DFT results

Within HSE, Mg5Sc3 (Cmmm) is found to have an elastic Debye temperature of 423.3 K.

CdHf6SiZn4 (Cmmm) was studied in r2SCAN+SOC, where its density of states within about 0.4 eV of the Fermi level equals 0.675 states/eV per atom.

Within DFT-LDA, S3SnTeTi (P3m1) is found to have a density of states within about 0.2 eV of the Fermi level of 0.595 states/eV per atom.

PdNiSi2 (P4mm) was studied in r²SCAN, where its calculated band gap equals 0.00 eV.

Cl7FGe2Sn (Cm) was studied in r2SCAN+rVV10, where its lattice constant a equals 11.12 Å, its lattice constant b equals 8.731 Å, its lattice constant c equals 6.050 Å, its density equals 3.179 g/cm³, its mean distance to the nearest neighbour equals 2.292 Å and its β of the conventional cell equals 109.1 °.

Within rev-vdW-DF2, Cl2HgPb2S2 (C2/m) is found to have a mean electron effective mass of 0.52 electron masses.

NbPt3S3Se5 (P3m1) was studied in rVV10+SOC, where its density of states within about 0.4 eV of the Fermi level equals 0.356 states/eV per atom.

BaIn2Ir (Cmcm) (-0.5% equibiaxial strain in (001)) was studied in GGA-PBEsol, where its volume equals 25.0 Å³ per atom. Experiment gives unstrained BaIn2Ir (Cmcm) a volume of 25.71 Å³/atom (diffraction).

Within GGA-PBEsol, cubic silver tantalate is found to have a hole mass (harmonic mean over directions) of 1.670 m_e, a shear modulus (Hill average) of 91.64 GPa, a Young's modulus (Hill average) of 241.6 GPa, an elastic constant C11 of 453.6 GPa and an elastic constant C12 of 105.6 GPa.

Pt5Pd3 (R-3m) was studied in r²SCAN, where its volume equals 15.2 Å³ per atom.

pyrite-type N2Si was studied in GFN1-xTB (tight binding), where its calculated smallest direct gap equals 6.988 eV.

beta-molybdenum monoboride (uniaxial strain ∥ [010]: +1.6%, transverse dimensions constant) was studied in r²SCAN, where its mean distance to the nearest neighbour equals 2.085 Å, its shortest distance from B to its first shell of neighbours equals 1.849 Å and its longest distance from B to its first shell of neighbours equals 1.849 Å.

Within GGA-PBEsol, In2SnF6 (C2/m) is found to have a formation energy of -2.14 eV per atom.

La2TaNbO8 (C2) (-2.25% biaxial strain in the (100) plane) was studied in DFT-LDA, where its calculated smallest direct gap equals 3.783 eV.

Within MACE-MPA-0 (machine-learned potential), Cu6O7Si2 (C2/m) is found to have a lowest optical phonon at the zone centre (negative if imaginary) of -41.28 cm⁻¹.

Bi2CoFeO8 (Cmmm) (+1.5% equibiaxial strain in (100)) was studied in optPBE-vdW, where its density of states within about 0.4 eV of the Fermi level equals 0.401 states/eV per atom and its spin polarisation near the Fermi level equals -45.10 %.